First-principles data

MoW3 [Fm-3m]
functional: PBEsol
V/N: 15.6 Å3/atom

HfSi2N4 [R3m], -3% biaxial strain in the (11-20) plane, other dimensions held
functional: GFN1-xTB (tight binding)
hole eff. mass (directional harmonic avg.): 1.798 m₀
energy difference ΔE with respect to the unstrained lattice: 26.58 meV/atom
average in-plane stress (tensile positive): -15.08 GPa

Pt4GeSi3 [Pm]
functional: PBE
near-Fermi-level density of states (DOS, window half-width ≈ 0.2 eV): 0.233 states/eV per atom

m-hafnium oxide, at 2.5 GPa
functional: PBEsol
lattice parameter a: 5.072 Å
b lattice parameter: 5.186 Å
c lattice constant: 5.221 Å
calculated density: 10.32 g/cm³
average nearest-neighbour interatomic distance: 2.073 Å
shortest Hf–neighbor distance in the first coordination shell: 2.044 Å
experiment: HfO2 (P21/c): a = 5.116, b = 5.172, c = 5.295 Å (on the paper's own axes); HfO2 (monoclinic, baddeleyite type, P21/c) at ambient pressure: density = 10.108 g/cm³ (298 K, X-ray density)

CsCl-type RhMn
functional: SCAN
magnetic moment per atom: 2.07 Bohr magnetons per atom

monoclinic Pt2PdTiSi4 [Pm]
functional: PET-OMat-S (machine-learned potential)
bulk modulus B: 147 GPa

orthorhombic Cu2MnSn [Cmcm], -2.25% biaxial strain in the (100) plane, other dimensions held
functional: r2SCAN
average nearest-neighbour interatomic distance: 2.630 Å
shortest Cu–neighbor distance in the first coordination shell: 2.603 Å
maximum first-shell Cu–neighbour separation r_max: 3.021 Å

trigonal TiHfCN [P3m1]
functional: PBEsol
E_f: -0.87 eV atom⁻¹

trigonal InGaNSb [P3m1], +0.5% biaxial strain in the (0001) plane
functional: PET-OMat-S (machine-learned potential)
energy difference ΔE with respect to the unstrained lattice: 0.476 meV/atom
average in-plane stress (tensile positive): 0.646 GPa

orthorhombic TaVP [Pnma]
functional: PBE
lattice parameter a: 6.433 Å
b lattice parameter: 3.392 Å
c lattice constant: 7.697 Å

wurtzite CdS [P63mc]
functional: PBE+D3
V/N: 25.6 Å3/atom
experiment: volume = 25.12 Å³/atom (diffraction)

monoclinic Na6BiSbO8 [P2], -4.5% biaxial strain in the (100) plane
functional: HSE06@PBE
theoretical minimum direct energy gap: 3.015 eV